GGA-PBEsol predicts that Co3NiCu2 (space group P-6m2) has a mean atomic volume of 10.7 Å³ per atom.

SevenNet-l3i5 (machine-learned potential) gives Ag2In2S3O (space group Pm) a mean atomic volume of 20.9 Å³ per atom.

Experimentally, Sr2V2O7 (P41) has a volume of 14.50 Å³/atom (diffraction). r²SCAN gives strontium pyrovanadate (space group C2/m) a mean atomic volume of 16.4 Å³ per atom.

PET-OMAD-S+D3(BJ) (machine-learned potential) gives Mg2Ga2Te2Se3 (space group C2/m) a mean atomic volume of 24.2 Å³ per atom.